- theta-Al₂O₃: MACE-MPA-0+D3(BJ) (machine-learned potential) mean atomic volume 9.5 Å^3/atom [experimental value: volume 9.37 Å³/atom (diffraction)]